DFT results

- TiNi4Sn3 (space group I4/mmm): DFT (r2SCAN) ρ_calc 8.850 g/cm3, nearest-neighbor distance averaged over all atoms 2.635 angstrom, cell parameter a 4.448 angstrom, length of lattice vector c 12.12 angstrom, average distance from the Sn site to the atoms in its nearest-neighbour shell 2.852 angstrom
- Ni2W2Si3Ge (space group P4mm): RPA@r2SCAN formation energy per atom 0.1 eV per atom
- ordered Mg0.5Cd0.5B2 (space group Pmma): r2SCAN+D4 (remark: doubtful: it includes the strain energy of another functional's geometry) energy difference ΔE with respect to the Pmmm ordered configuration 6.204 meV/atom
- Sn2TeO5 (space group P-421c): DFT (r2SCAN) reciprocal of the direction-averaged inverse hole effective mass 3.535 m0
- BaWO4 (space group I41/amd): DFT (r2SCAN) atomic volume 19 A^3/atom
- La2RuAlO6 (space group R-3): MACE-MPA-0 (machine-learned potential) formation energy per atom -2.8 eV per atom
- CaRhO6Br (space group P312): DFT (r2SCAN) atomic volume 12 A^3/atom
- ZrCo2Ga (space group Fm-3m), on the lattice of ZrPd2Ga: DFT-LDA computed energy gap 0.0 eV
- UCo2Ni2In (space group Imm2): DFT (PBEsol) atomic volume 14 A^3/atom
- ordered Ba0.25Ca0.75O (space group Cmmm): r2SCAN+rVV10 (remark: doubtful) reciprocal of the direction-averaged inverse hole effective mass 1.035 m0
- Sr2IrO4 (space group I4/mmm), at 15 GPa: DFT-LDA atomic volume 12 A^3/atom [experimental value: Sr2IrO4 (I41/acd) at ambient pressure: volume = 13.89 Å³/atom (diffraction)]
- Ag4AlGaB2S8 (space group C2): AM05 computed energy gap 1.9 eV
- ScPt5As (space group P4/mmm): DFT (PBEsol) (remark: without LO-TO splitting) ω_max(Γ) 272 cm⁻¹
- LaTaO4 (space group Pbca), (001) biaxial strain, ε = -2.4%: r2SCAN+SOC computed lowest direct band-gap energy E_dir 3.225 eV
- orthorhombic GeTe, 2 GPa: LAK (remark: doubtful) n at 589 nm 3.138 [experimental value: GeTe (R3m) at ambient pressure: refractive index = 6 (polycrystal, 298 K, zero-frequency limit, electronic part only)]
- CsAlSe2 (space group Immm), 8 GPa: revTPSS computed lowest direct band-gap energy E_dir 2.925 eV
- C6H6INO (space group P21), 0.5 GPa: HSE06+D3 computed energy gap 4.4 eV
- La3Ru2Ge3 (space group C2/m), (010) biaxial strain, ε = -1%: r2SCAN+D3(BJ) atomic volume 23 A^3/atom
- Cu3AgCd2Si2S8 (space group C2): hybrid DFT (HSE06) ⟨d⟩ from the S site to its 4 NNs 2.367 angstrom
- ordered Si0.5Sn0.5 (space group P-3m1), +2% strain along the [11-20] axis, no transverse cell relaxation: GW (G0W0 from r2SCAN) (remark: doubtful) computed energy gap 0.6 eV
- Y5CSe4 (space group I4/m): r2SCAN+SOC atomic volume 23 A^3/atom
- HfMnRhFe (space group F-43m): DFT (r2SCAN) density of states within about 0.4 eV of the Fermi energy 0.883 states/eV per atom, spin polarisation near the Fermi level -39.68 %, largest on-site spin moment 3.586 μ_B
- ordered MoS0.5Se1.5 (space group Pmn21): rev-vdW-DF2 formation energy per atom -0.7 eV per atom
- CrRh2Ni9 (space group P4/mmm): DFT-LDA (remark: doubtful) atomic volume 11 A^3/atom